* SrRhCoAs₂ (#119): HSE06 calculated energy gap 0.00 eV
* BaSr₂BPO₃ (#186): GW (G0W0@HSE06) calculated energy gap 3.79 eV
* NaLiCdO₂ (#12), under biaxial strain of +0.75% in the (001) plane: r2SCAN calculated energy gap 1.49 eV
* CaAgSeBr (#166), lattice parameters set to CaAgSeI values: r²SCAN+rVV10 calculated energy gap 2.07 eV
* MnIrPtAu (#47): HSEsol calculated energy gap 0.00 eV
* ordered MnAlSi₀.₅Ge₀.₅ (#74): PBEsol calculated energy gap 0.00 eV
* CuAgGa₂Br₈ (#5), at 6 GPa: MS-PBEl calculated energy gap 2.20 eV
* ordered Sr₀.₅Ca₀.₅In₂O₄ (#216), lattice parameters set to SrCaSc₄O₈ values: HSE06 calculated energy gap 3.82 eV
* Ti₂InO (#194): HSE06 calculated energy gap 0.00 eV
* V₂InN (#166): HSE06 calculated energy gap 0.00 eV
* ordered Hf₀.₅Zr₀.₅S₂ (#164): B3PW91 calculated energy gap 2.06 eV
* AgAu (#129): AM05 calculated energy gap 0.00 eV
* InSbSe₂ (#123): HSE06 calculated energy gap 0.00 eV
* ZrSiO4 (I-4), on the lattice of TiSiO4: r2SCAN calculated energy gap 5.60 eV; vs measured: unstrained ZrSiO4 (I41/amd): band gap 7.1 eV (estimate from synchrotron-excited luminescence spectra)
* TiMo₂Mn (#216), lattice parameters set to WMo₂Mn values: PBEsol calculated energy gap 0.00 eV
* NbAl₂ (#59): HSE06 calculated energy gap 0.00 eV